Simulation summary

r2SCAN run on La2 O4 Zn1 (space group C2/m), substitutional S impurity at the O site (S_{O}) (site 4 of 4), 2.5% S-doped finished: theoretical widest gap near the Fermi level = 3.343 eV, theoretical gap between filled and empty levels = 3.343 eV
HSE06 run on Al2 Ga3 In2 P7 (space group R3m), substitutional Tl impurity at the In site (Tl_{In}) (site 1 of 2), 16.7% Tl-doped finished: theoretical widest gap near the Fermi level = 1.794 eV, theoretical gap between filled and empty levels = 1.794 eV
r2SCAN run on Pb7 S6 Se2 Sn1 (space group P-1) finished: theoretical widest gap near the Fermi level = 0.500 eV, theoretical gap between filled and empty levels = 0.500 eV
PBEsol run on Al2 Ga1 In1 P4 (space group P-4m2), substitutional Cd impurity at the Al site (Cd_{Al}) (site 3 of 3), 1/8 substitution finished: theoretical widest gap near the Fermi level = 1.144 eV, theoretical gap between filled and empty levels = 0.000 eV
HSE06 run on Cr1 Na2 O4 (space group I-42m), neutral Cr vacancy (V_{Cr}), simulation box of 28 atoms finished: theoretical widest gap near the Fermi level = 3.457 eV, theoretical gap between filled and empty levels = 3.457 eV, net spin moment of the cell = 6 μB, largest spin moment on one atom = 1.439 μB
HSE06 run on Cl6 Po1 Rb2 (space group I4/m), substitutional vanadium impurity at the Po site, 1/4 substitution (remark: doubtful) finished: theoretical widest gap near the Fermi level = 2.118 eV
r²SCAN+D3(BJ) run on In4TeSe2S (space group Pm), Sn substituting for In (site 4 of 8), 1 in 16 (remark: doubtful) finished: theoretical widest gap near the Fermi level = 0.237 eV
DSH run on cubic BaSnO3 (space group Pm-3m) finished: theoretical widest gap near the Fermi level = 3.755 eV, theoretical gap between filled and empty levels = 3.755 eV; vs expt.: band gap = 2.95 eV (cubic perovskite, single crystal, optical transmission)
HSE06 run on zinc-blende CdSe (space group F-43m), substitutional Sn impurity at the Cd site (Sn_{Cd}), 1/16 substitution finished: theoretical widest gap near the Fermi level = 0.982 eV, theoretical gap between filled and empty levels = 0.982 eV; vs expt.: undoped CdSe (sphalerite, F-43m): band gap = 1.7 eV (300 K, direct)
HSE06 run on Cd4 Hg1 Mg1 S6 (space group Cm) finished: theoretical widest gap near the Fermi level = 2.093 eV, theoretical gap between filled and empty levels = 2.093 eV
HSE06 run on K2 P3 (space group Fmmm), substitutional As impurity at the P site (As_{P}) (8-fold site), 3.33% As-doped finished: theoretical widest gap near the Fermi level = 1.310 eV, theoretical gap between filled and empty levels = 1.310 eV
r²SCAN+rVV10 run on gamma-InSe (space group R3m), substitutional Nb impurity at the Se site (Nb_{Se}) (site 1 of 2), 1/14 substitution finished: theoretical widest gap near the Fermi level = 0.255 eV, theoretical gap between filled and empty levels = 0.000 eV; vs expt.: undoped InSe (R3m): band gap = 1.26 eV (300 K, Photoluminescence)
PBEsol run on Al8 As4 P3 Sb1 (space group Pm), neutral Al antisite on the Sb site (Al_{Sb}), simulation box of 64 atoms finished: theoretical widest gap near the Fermi level = 0.737 eV, theoretical gap between filled and empty levels = 0.737 eV
HSE06 run on Ba2 Ge1 O6 Zr1 (space group Fm-3m), substitutional Al impurity at the Ge site (Al_{Ge}), 1/4 substitution (remark: doubtful: the moment doesn't fit the electron count, so bands are partly filled on this k-mesh) finished: theoretical widest gap near the Fermi level = 5.307 eV, theoretical gap between filled and empty levels = 0.000 eV, net spin moment of the cell = 0.500 μB, largest spin moment on one atom = 0.068 μB
DD-RSH-CAM run on Al2 Ga5 N7 (space group R3m), substitutional In impurity at the Ga site (In_{Ga}) (site 1 of 5), 20% In-doped (remark: doubtful: the k-mesh, or the interpolation on it, may be too coarse) finished: theoretical widest gap near the Fermi level = 3.558 eV, theoretical gap between filled and empty levels = 3.558 eV
LDA run on B2 Be1 C2 (space group Pmmn), substitutional Hg impurity at the B site (Hg_{B}) (site 3 of 3), 1/16 substitution (remark: doubtful: the moment doesn't fit the electron count, so bands are partly filled on this k-mesh) finished: theoretical widest gap near the Fermi level = 0.432 eV, theoretical gap between filled and empty levels = 0.000 eV